DFT (PBEsol) predicts that Sb substituting for Ge in rutile GeO2 in P42/mnm (12.5% Sb) has a unit-cell parameter a of 4.501 Å, a lattice constant c of 2.955 Å and a change in average atomic volume of 5.862 %. DFT (PBE) predicts that BaAl2Si2 (barium aluminum silicide) in Pnma, no. 62 has a unit-cell parameter a of 10.13 Å, a b of 4.264 Å, a lattice constant c of 10.94 Å, a crystal density of 3.478 g/cc, an avg. NN distance r_NN of 2.690 Å and a shortest interatomic contact of 2.524 Å. Experimentally, it has a = 10.07, b = 4.234, c = 10.866 Å (298 K, diffraction, on the paper's own axes). DFT (PBE) gives Si replacing As (Si(As)) (site 1 of 2) in Al5PAs2Sb2 in P1, no. 1 (1 out of 6) a unit-cell parameter a of 4.115 Å, a b of 5.928 Å, a lattice constant c of 11.02 Å, an average distance from the dopant site to its 4 nearest neighbors of 2.447 Å and a change in average atomic volume of -0.125 %. DFT (r2SCAN) predicts that B replacing Si (B(Si)) (3-fold site) in SiC in C2/m, no. 12 (1 out of 36) has a unit-cell parameter a of 10.10 Å, a b of 3.072 Å, a lattice constant c of 5.582 Å, an average distance from the dopant site to its 3 nearest neighbors of 1.762 Å and a change in average atomic volume of -1.208 %. DFT (PBEsol) predicts that InAl3NAs3 in Cm, no. 8 has a unit-cell parameter a of 7.779 Å, a b of 7.720 Å and a lattice constant c of 6.560 Å. DFT (r2SCAN) predicts that P replacing O (P(O)) (site 1 of 4) in LaTaO4 (lanthanum tantalum oxide) in Cmc21, no. 36 (doped with 6.25% phosphorus) has a unit-cell parameter a of 4.184 Å, a b of 14.76 Å, a lattice constant c of 5.537 Å, an average distance from the dopant site to its 2 nearest neighbors of 2.472 Å and a change in average atomic volume of 3.917 %. DFT (PBEsol) gives KLiTe (potassium lithium telluride) in P4/nmm, no. 129 (at a (001) biaxial strain of +1.5%) a unit-cell parameter a of 4.849 Å and a lattice constant c of 7.542 Å. In experiments on unstrained KLiTe (P4/nmm), a = 4.839 Å (Guinier X-ray powder diffraction). DFT (PBE) gives Sb replacing Si (Sb(Si)) (site 2 of 2) in GeSi5N8 in I-4, no. 82 (1 out of 10) a unit-cell parameter a of 6.636 Å, a lattice constant c of 6.761 Å, an average distance from the dopant site to its 4 nearest neighbors of 2.115 Å and a change in average atomic volume of 4.843 %. PBE+D3(BJ) predicts that HfTaSe2Te2 in Pm has a unit-cell parameter a of 6.330 Å, a b of 3.649 Å and a lattice constant c of 6.357 Å. DFT (PBEsol) gives Se substituting for S (3-fold site) in Mo6SnS8 in R-3 (12.5% Se) a unit-cell parameter a of 9.057 Å, a lattice constant c of 11.48 Å, an average distance from the dopant site to its 3 nearest neighbors of 2.496 Å and a change in average atomic volume of 1.292 %. DFT (r2SCAN) predicts that Ta substituting for W in ZrWMo2Si4 in Pmm2 (1 in 4) has a unit-cell parameter a of 3.170 Å, a b of 7.594 Å, a lattice constant c of 5.210 Å, an average distance from the dopant site to its 6 nearest neighbors of 2.604 Å and a change in average atomic volume of 0.027 %. DFT (PBEsol) predicts that ZrHfN2 in P4/mmm has a unit-cell parameter a of 3.200 Å, a lattice constant c of 4.530 Å, a crystal density of 10.66 g/cc, an avg. NN distance r_NN of 2.263 Å and a shortest interatomic contact of 2.263 Å. r²SCAN+D3(BJ) gives Cl replacing S (Cl(S)) (site 4 of 5) in W2Mo2S5Se3 in P3m1, no. 156 (1 out of 15) a unit-cell parameter a of 3.217 Å, a lattice constant c of 25.22 Å, an average distance from the dopant site to its 3 nearest neighbors of 2.538 Å and a change in average atomic volume of -0.029 %. DFT (PBE) gives Cr replacing Mo (Cr(Mo)) in intermetallic HfZrMo4 in F-43m, no. 216 (doped with 6.25% chromium) a unit-cell parameter a of 7.563 Å, an average distance from the dopant site to its 6 nearest neighbors of 2.626 Å and a change in average atomic volume of -1.118 %. DFT (LDA) predicts that N replacing C (N(C)) (next to 4 Mo) in MoSiC2 in P3m1, no. 156 (1 out of 16) has a unit-cell parameter a of 3.077 Å, a lattice constant c of 10.91 Å, an average distance from the dopant site to its 4 nearest neighbors of 1.955 Å and a change in average atomic volume of -0.324 %. rVV10 gives Pb replacing Sb (Pb(Sb)) (site 2 of 2) in hexagonal GeSb4Te7 (1 out of 16) a unit-cell parameter a of 4.372 Å, a lattice constant c of 23.99 Å, an average distance from the dopant site to its 6 nearest neighbors of 3.235 Å and a change in average atomic volume of -0.125 %. DFT (PBEsol) predicts that HfZnO3 in R32 has a unit-cell parameter a of 5.246 Å and a lattice constant c of 14.49 Å. DFT (PBEsol) predicts that pyrite-type ZnSe2 has a unit-cell parameter a of 6.244 Å. Experiment gives it a = 6.293 Å. DFT (PBE) gives GeSi2 in Cm, no. 8 a unit-cell parameter a of 10.93 Å, a b of 3.927 Å and a lattice constant c of 13.01 Å. DFT (PBE) predicts that α-GeTe in R3m has a unit-cell parameter a of 4.218 Å, a lattice constant c of 10.85 Å, a crystal density of 5.969 g/cc, an avg. NN distance r_NN of 2.847 Å and an average bond length from Te to its 3 closest atoms of 2.847 Å. In the lab, it shows a = 4.16, c = 10.677 Å (powder XRD) and a density of 6.29 g/cm³ (rhombohedral, low-temperature, x-ray density). PBE+D3(BJ) gives demicheleite-(Br) (BiSBr) in Pnma a unit-cell parameter a of 8.154 Å, a b of 4.054 Å and a lattice constant c of 9.731 Å. In the lab, it shows a = 8.155, b = 4.064, c = 9.86 Å (powder X-ray diffraction, on the paper's own axes). DFT (PBEsol) gives BaCd2Sb2 in P-3m1 a unit-cell parameter a of 4.771 Å and a lattice constant c of 7.976 Å. Measurements on it find a = 4.77, c = 8.08 Å (single crystal, single-crystal X-ray diffraction). DFT (PBEsol) gives Pd replacing Co (Pd(Co)) (site 3 of 4) in intermetallic Fe3Co4 in I4mm, no. 107 (doped with 12.5% palladium) a unit-cell parameter a of 2.780 Å, a lattice constant c of 20.32 Å, an average distance from the dopant site to its 8 nearest neighbors of 2.518 Å and a change in average atomic volume of 3.451 %. DFT (r2SCAN) predicts that PbS (lead sulfide) in P63mc, no. 186 has a unit-cell parameter a of 4.113 Å, a lattice constant c of 7.582 Å, a crystal density of 7.155 g/cc, an avg. NN distance r_NN of 2.836 Å and a shortest interatomic contact of 2.836 Å. When PbS (phase not stated) is measured, the density is 7500 kg/m³ (cubic). DFT (PBEsol) predicts that Sc substituting for Nb in Hf3Nb2Al3 in P63/mcm (12.5% Sc) has a unit-cell parameter a of 8.016 Å, a lattice constant c of 5.347 Å, an average distance from the dopant site to its 8 nearest neighbors of 2.799 Å and a change in average atomic volume of 0.924 %. DFT (PBEsol) predicts that Ni replacing Co (Ni(Co)) in rutile-type CoF2 (1 out of 8) has a unit-cell parameter a of 4.651 Å, a lattice constant c of 3.149 Å, an average distance from the dopant site to its 6 nearest neighbors of 2.007 Å and a change in average atomic volume of -0.598 %. rev-vdW-DF2 gives PbBr2 (lead bromide) in R-3m, no. 166 a unit-cell parameter a of 4.434 Å, a lattice constant c of 18.94 Å, a crystal density of 5.668 g/cc, an avg. NN distance r_NN of 3.063 Å and a mean interlayer spacing ⟨d⟩ of 6.315 Å. When PbBr2 (Pnma) is measured, the density is 6.667 g/cm³. DFT (PBE) predicts that Li replacing Mg (Li(Mg)) in MgGa2O4 (magnesium gallium oxide) in I41/amd, no. 141 (1 out of 4) has a unit-cell parameter a of 5.963 Å, a lattice constant c of 8.478 Å, an average distance from the dopant site to its 4 nearest neighbors of 2.002 Å and a change in average atomic volume of -0.307 %. DFT (PBE) gives HfTaSi (hafnium tantalum silicide) in Amm2, no. 38 a unit-cell parameter a of 4.470 Å, a b of 3.525 Å and a lattice constant c of 13.38 Å. DFT (PBEsol) predicts that CoAs2 in P-1 has a unit-cell parameter a of 5.807 Å, a b of 5.855 Å and a lattice constant c of 5.914 Å. DFT (PBEsol) predicts that Sn replacing As (Sn(As)) (site 2 of 2) in B5N3As2 in R3m, no. 160 (doped with 25% tin) has a unit-cell parameter a of 2.810 Å, a lattice constant c of 39.38 Å, an average distance from the dopant site to its 4 nearest neighbors of 2.697 Å and a change in average atomic volume of 2.095 %. PBE+D3(BJ) predicts that W5S6Se4 in Cm, no. 8 has a unit-cell parameter a of 12.57 Å, a b of 3.209 Å, a lattice constant c of 14.45 Å, a crystal density of 8.547 g/cc, an avg. NN distance r_NN of 2.437 Å and a lattice parameter β (conventional cell) of 107.9 degrees.